Calculated properties

orthorhombic ZrV5 in #65
functional: r2SCAN
volume: 15 Å³/atom

orthorhombic YPd in #63
functional: r2SCAN
volume: 22 Å³/atom

rock-salt YN in Fm-3m, -0.5% biaxial strain in the (111) plane
functional: HSE06
volume: 14 Å³/atom
measured: unstrained YN (Fm-3m): volume 14.50 Å³/atom (diffraction)

Rb2CdPb in Cmcm
functional: r2SCAN
volume: 43 Å³/atom

Ca2Y4Au4ZnAgIn6 in Imm2
functional: PBEsol
volume: 22 Å³/atom

orthorhombic potassium trisulfide in #36, +0.8% uniaxial strain along [100]
functional: PBEsol
volume: 26 Å³/atom
measured: unstrained K2S3 (Cmc21): volume 27.08 Å³/atom (diffraction)

hexagonal Mg2RuIn in #194
functional: PET-OMAD-S (machine-learned potential)
volume: 19 Å³/atom

Cs2LuInI6 in P4/mmm, P4/mmm order with 33% unlike pairs
functional: PBEsol
volume: 46 Å³/atom

orthorhombic osmium tetraphosphide in #20
functional: r2SCAN
volume: 16 Å³/atom

delta′-Ti2N in I41/amd, -1.2% uniaxial strain along [001]
functional: PET-MAD-S 1.6 (machine-learned potential)
volume: 12 Å³/atom
measured: unstrained Ti2N (I41/amd): volume 12.58 Å³/atom (diffraction)

rhombohedral Hf2MnOs3 in #166
functional: PBEsol
volume: 16 Å³/atom

orthorhombic ScAgHfS4 in #74
functional: r2SCAN
volume: 22 Å³/atom

MgAu4In2 in I4/mmm
functional: PET-MAD-S 1.6 (machine-learned potential)
volume: 21 Å³/atom

orthorhombic CoAgInSb in #31
functional: PBEsol
volume: 19 Å³/atom

GaAlAsSb in Pmc21
functional: PBEsol
volume: 26 Å³/atom

rhombohedral TaZrW2C3 in #160
functional: PET-OMat-S (machine-learned potential)
volume: 12 Å³/atom

monoclinic Bi2STe2 in #10
functional: BEEF-vdW
volume: 35 Å³/atom
measured: Bi2STe2 (R-3m): volume 32.29 Å³/atom (diffraction)

monoclinic YSc6InN8 in #12, +1% biaxial strain in the (001) plane
functional: PBEsol
volume: 12 Å³/atom

CsCl-type barium selenide
functional: HSE06
volume: 31 Å³/atom
measured: BaSe (Fm-3m): volume 35.94 Å³/atom (diffraction)

rhombohedral BaGa2B2Se7 in #155
functional: WC
volume: 32 Å³/atom

orthorhombic CoNiCu3 in #42, I4mm order
functional: EAM (force field)
volume: 12 Å³/atom

orthorhombic Hg2Ge2SeS in #42
functional: PBEsol
volume: 24 Å³/atom

trigonal Hf3NbC2Si2 in #156, +3% uniaxial strain along [1-100]
functional: r2SCAN
volume: 15 Å³/atom

orthorhombic CaMg5Ga2 in #71
functional: PBEsol
volume: 23 Å³/atom

trigonal Hf4NbS8Te2 in #156, +1% uniaxial strain along [11-20]
functional: r2SCAN+rVV10
volume: 23 Å³/atom

cubic molybdenum dioxide in #205
functional: PBEsol
volume: 10 Å³/atom
measured: MoO2 (P21/c): volume 10.96 Å³/atom (diffraction)

tetragonal Sc3Rh2Pt in #123, -1% biaxial strain in the (001) plane
functional: HISS
remark: doubtful: the k-mesh, or the interpolation on it, may be too coarse
volume: 17 Å³/atom

LaCu5 in F-43m
functional: r2SCAN
volume: 15 Å³/atom

orthorhombic Cu2SnTe3 in #44, at 2 GPa
functional: WC
volume: 28 Å³/atom

orthorhombic ordered Zn0.75Hg0.25Se in #25, Pmm2 order
functional: HSE06
volume: 25 Å³/atom

monoclinic Au2CuIn2 in #12
functional: PBEsol
volume: 18 Å³/atom

orthorhombic LuZrSi2 in #38
functional: HSEsol
volume: 18 Å³/atom